First-principles data

* GeSi6C7 [R3m, rhombohedral]: mBJ computed direct band gap 4.024 eV
* sodium bisulphate [P21/c, monoclinic], under +1.2% shear between [100] and [010]: HSE06@PBE computed direct band gap 7.796 eV
* wurtzite beryllia, +3% axial strain in the [11-20] direction: HSE06@PBE computed direct band gap 9.256 eV [lab value: unstrained BeO (wurtzite, P63mc): band gap 10.6 eV]
* PbHgSe2 [P-4m2], on the lattice of CdHgSe2: RPBE (remark: doubtful: the gap is so narrow that the bands may be crossed or inverted) computed direct band gap 0.936 eV